Calculated properties

Compound  Symmetry  System  Functional  V/N [Å³ per atom]  experimental value
monoclinic AgInSb2  #12  -  GGA-PBE  25.7  -
Sc2AlP3  P-6m2  at 5 GPa  PET-OMAD-S (machine-learned potential)  17.0  -
orthorhombic ordered Sn0.5Si0.5O2  #31  -2.4% biaxial strain in the (001) plane  PET-MAD-S 1.6 (machine-learned potential)  9.7  -
rhombohedral diantimony tritelluride (Sb2Te3)  #166  at 3 GPa  CHGNet 0.3.0+D3(BJ) (machine-learned potential)  29.6  Sb2Te3 (R-3m) at ambient pressure: volume = 31.24 Å³/atom (diffraction)
orthorhombic MgSn3O4  #25  at 4.5 GPa  PBE+D3(BJ)  15.5  -
monoclinic In5AlPSb5  #8  -1% uniaxial strain along [100]  MACE-MPA-0 (machine-learned potential)  33.2  -
Hf2ZrTiO8  I-42m  -  GGA-PBEsol  10.8  -
monoclinic Sn2Ge2SeTe3  #8  -  r²SCAN  29.4  -